Computed values

formula	symmetry	functional	average volume per atom [Å^3/atom]	experiment
MnNaO2	C2/c, #15	DFT (r2SCAN)	10.5	MnNaO2 (C2/m): volume 10.70 Å³/atom (diffraction)
Na5Al3F14	P4/mnc	r²SCAN+rVV10	11.2	volume 11.63 Å³/atom (diffraction)
Ca2AgBi	P21/m	r²SCAN+rVV10	28.7	-
K2AgAu	Fm-3m	r²SCAN+rVV10	30.0	-